First-principles data

With r2SCAN+rVV10, we obtain for AuSbF₆ (space group P1̄, no. 2) a bulk modulus of 23 GPa.
Calculations on CaCu8Cd15In7BS32 (space group P1) with r2SCANh yield a net moment of 0.00 μB per atom.
Calculations on ordered Mg₀.₇₅Zn₀.₂₅S (space group P4̄3m, no. 215) with r2SCAN yield a density of 2.53 g/cm³, an energy above competing phases of 35 meV/atom and a cohesive energy of 3.77 eV/atom.
Experiment gives Li2NiMn3O8 (P4332) a saturation moment per atom of 0.4571 μB (cation-ordered cubic spinel, powder, 2 K, VSM magnetization isotherm). With r2SCAN, we obtain for ordered spinel Li₂NiMn₃O₈ a net moment of 0.50 μB per atom.
Experimentally, BeTe (F-43m) has a density of 5.09 g/cm³ and a cohesive energy of 661 kJ/mol (heats of formation). With r2SCAN, we obtain for wurtzite BeTe a density of 5.01 g/cm³, an energy above competing phases of 6 meV/atom and a cohesive energy of 3.49 eV/atom.
Calculations on LaTaO₄ (space group I4₁/a, no. 88) (start: HSE06) with GW (G0W0 from HSE06) yield a computed band gap of 7.45 eV.
Calculations on the Cu₂RuSiSe₄ (102) surface (space group I4̄2m, no. 121) with r2SCAN yield a surface energy of 0.26 J/m².
With r2SCAN, we obtain for SrNb₂O₆ (space group P3̄1m, no. 162) a bulk modulus of 103 GPa.
With the study of a defect (r2SCAN, along one configuration coordinate), we obtain for a substitutional Li impurity at the Mg site (LiMg) in KMg₃AsTe₂ (space group P6₃/mmc, no. 194) a room-temperature width of the acceptor's emission band of 0.30 eV and a defect's Huang-Rhys factor of 9.3.
Calculations on Y₂AlSi (space group P2₁/m, no. 11) with PBEsol yield a net moment of 0.00 μB per atom.
Calculations on RbPrO2 (space group R-3m) with HSE06 (remark: 4f levels left out) yield a computed band gap of 4.79 eV.
With r2SCAN, we obtain for the ZrAl₂Sn (112) surface (space group I4/mmm, no. 139) a work function of 4.29 eV.